DFT results

[SCAN+rVV10] FeO [Cmcm, no. 63]: density of electronic states g(E) within roughly 0.4 eV on either side of the Fermi level = 0.585 states/eV per atom, maximum local spin moment = 3.515 μ_B; vs observed: FeO (Fm-3m): ordered moment = 4.03 μB (for Fe, for the composition Fe₀.₉₉O, at 8 K, by neutron diffraction, on a powder)
[mBEEF] VCrIr3Co3 [P-6m2] (remark: doubtful): volume = 12.3 Å^3/atom
[HSE] TaVCu6Zn4 [I4/mmm]: density of electronic states g(E) within roughly 0.4 eV on either side of the Fermi level = 0.353 states/eV per atom
[mBJ] Rb2InSbI6 [R3, no. 146], under an applied pressure of 1 GPa: computed E_g = 0.34 eV